First-principles data

compound  space group  system  experiment  functional  result
tetragonal CoPdNi2  #119  -  -  EAM (force field)  shear modulus (Hill average) 56.90 GPa; Young's modulus (Hill average) 152.6 GPa; elastic constant C11 198.2 GPa; elastic constant C12 143.1 GPa; elastic constant C13 138.8 GPa; elastic constant C33 205.1 GPa
rhombohedral ZrTi4N5  #166  -  -  GFN1-xTB (tight binding)  shear modulus (Hill average) 119.9 GPa; Young's modulus (Hill average) 307.7 GPa; elastic constant C11 407.7 GPa; elastic constant C12 165.3 GPa; elastic constant C13 146.9 GPa; elastic constant C33 391.7 GPa
TaC  F-43m  at 3 GPa  TaC (Fm-3m) at ambient pressure: shear modulus = 216 GPa (room-temperature experiment of Brown et al. 1966); TaC (face-centered cubic, Fm-3m) at ambient pressure: Young's modulus = 537 GPa  SevenNet-0 (machine-learned potential)  shear modulus (Hill average) 36.44 GPa; Young's modulus (Hill average) 103.8 GPa; enthalpy relative to the rocksalt structure 542.8 meV/atom
rhombohedral Mg2GeSiO6  #146  -  -  MACE-MPA-0 (machine-learned potential)  shear modulus (Hill average) 105.6 GPa; Young's modulus (Hill average) 263.9 GPa; elastic constant C11 372.1 GPa; elastic constant C12 131.5 GPa; elastic constant C13 70.46 GPa; elastic constant C33 309.6 GPa
cubic Pd3Cd7  #229  -  -  PET-OMat-S (machine-learned potential)  shear modulus (Hill average) 6.11 GPa; Young's modulus (Hill average) 17.74 GPa; elastic constant C11 79.00 GPa; elastic constant C12 52.39 GPa; elastic constant C44 3.41 GPa; Poisson's ratio (Hill average) 0.452
orthorhombic RuPtPdNi  #47  -  -  PET-OMat-S (machine-learned potential)  shear modulus (Hill average) 88.61 GPa; Young's modulus (Hill average) 234.2 GPa; Poisson's ratio (Hill average) 0.322; longitudinal speed of sound in a polycrystal 4.950 km/s; transverse speed of sound in a polycrystal 2.538 km/s; elastic Debye temperature 351.9 K
rhombohedral MgI2  #166  -  -  PBE+D3(BJ)  shear modulus (Hill average) 10.51 GPa; Young's modulus (Hill average) 26.30 GPa; elastic constant C11 49.38 GPa; elastic constant C12 13.55 GPa; elastic constant C13 6.14 GPa
Hf3Se2S4  P-1  -  -  PET-OMAD-S+D3(BJ) (machine-learned potential)  shear modulus (Hill average) 32.43 GPa; Young's modulus (Hill average) 78.32 GPa; Poisson's ratio (Hill average) 0.207